Co-Ni-Pt compound CoNiPt$_2$ [P$\bar{6}$m2, No. 187] by r2SCAN+rVV10 -> volume per atom 13.2 Å3/atom
B19 WIr [Pmma] by r2SCAN+D3(BJ) -> volume per atom 14.7 Å3/atom [experimental value: volume 14.78 Å³/atom (diffraction)]
wurtzite GaP by HSE06 -> volume per atom 20.3 Å3/atom [experimental value: GaP (F-43m): volume 20.24 Å³/atom (diffraction)]
Sc-Co-Cu-Sn compound ScCoCuSn [F$\bar{4}$3m, No. 216] by PET-OMat-S (machine-learned potential) -> volume per atom 15.7 Å3/atom
Sr2HfSe4 [I4/mmm] by PET-MAD-S 1.6 (machine-learned potential) -> volume per atom 29.3 Å3/atom
CaC$_4$O$_4$ [I4$_1$/amd, No. 141], +0.8% [100] uniaxial strain by r²SCAN -> volume per atom 13.7 Å3/atom
cesium uranium oxide Cs$_2$UO$_4$ [I4/mmm, No. 139] by r2SCANh -> volume per atom 20.6 Å3/atom
Sn$_4$CSi$_3$ [Amm2, No. 38] by GFN1-xTB (tight binding) -> volume per atom 23.2 Å3/atom
Cs$_2$CoSeSF [Cm, No. 8], +1% [11$\bar{2}$0] uniaxial strain by HSE06 -> volume per atom 23.4 Å3/atom
ScHf$_3$C$_2$Te$_2$ [P3m1, No. 156] by r²SCAN -> volume per atom 17.7 Å3/atom
lanthanum thallium sulfide LaTlS$_2$ [R$\bar{3}$m, No. 166], P2/m ordered phase, 50% dissimilar pairs by GGA-PBEsol -> volume per atom 28.0 Å3/atom
Sb$_2$O$_3$ [P6$_3$mc, No. 186], pressurized to 12 GPa by GGA-PBEsol -> volume per atom 12.4 Å3/atom [experimental value: Sb2O3 (Fd-3m) at ambient pressure: volume 17.17 Å³/atom (diffraction)]
In$_4$BNP$_4$ [R3m, No. 160], -1.2% [0001] uniaxial strain by r²SCAN -> volume per atom 20.6 Å3/atom
vanadium carbide VC [P6$_3$/mmc, No. 194], wurtzite starting geometry by r²SCAN -> volume per atom 10.5 Å3/atom [experimental value: VC (Fm-3m): volume 9.14 Å³/atom (diffraction)]
YSc4N5 [R-3m] by r²SCAN -> volume per atom 12.1 Å3/atom
CoPd4Ni2Cu [P4mm], +1% biaxial strain in the (001) plane by GGA-PBEsol -> volume per atom 12.8 Å3/atom
sodium scandium telluride NaScTe$_2$ [P6$_3$/mmc, No. 194] by TM -> volume per atom 28.7 Å3/atom
ZrSnPt2Se8 [P2/m] by r2SCAN+rVV10 -> volume per atom 23.8 Å3/atom
Ta$_2$NbSiC$_4$ [P3m1, No. 156] by r²SCAN -> volume per atom 13.2 Å3/atom
ReSTe [F$\bar{4}$3m, No. 216], +3% [110] uniaxial strain by PET-OMAD-S (machine-learned potential) -> volume per atom 21.3 Å3/atom [experimental value: unstrained ReSTe (F-43m): volume 21.19 Å³/atom (diffraction)]
NbMo2S4 [C2/m] by PET-OMat-S (machine-learned potential) -> volume per atom 16.8 Å3/atom
Co-Al compound Co$_5$Al$_7$ [Amm2, No. 38] by HSE06 (remark: doubtful) -> volume per atom 13.5 Å3/atom
Ta-W-Mo compound TaW$_6$Mo [P4/mmm, No. 123] by EAM (force field) -> volume per atom 16.1 Å3/atom
Ge2H6O2S [Cmcm] by rVV10 -> volume per atom 13.7 Å3/atom
Zr3NbFe2 [P4/mmm] by LDA -> volume per atom 16.4 Å3/atom
LaTlSeTe [R3m, No. 160] by AM05 -> volume per atom 34.3 Å3/atom
Mn-Fe-Co compound Mn$_2$FeCo [Amm2, No. 38], under biaxial strain of +0.5% in the (001) plane by MEAM (force field) -> volume per atom 11.9 Å3/atom
RbKNaSb [P63mc] by rSCAN -> volume per atom 39.8 Å3/atom
cadmium osmium fluoride CdOsF$_6$ [R$\bar{3}$, No. 148] by SevenNet-0 (machine-learned potential) -> volume per atom 15.4 Å3/atom
Pt$_3$Se$_4$Te$_2$ [Cm, No. 8] by r2SCAN+D3(BJ) -> volume per atom 21.9 Å3/atom
Zr4MnPd3 [P4/mmm] by PET-OMat-S (machine-learned potential) -> volume per atom 18.1 Å3/atom
iron silicide FeSi [Pm$\bar{3}$m, No. 221], under biaxial strain of +1% in the (111) plane by PET-MAD-S 1.6 (machine-learned potential) -> volume per atom 10.2 Å3/atom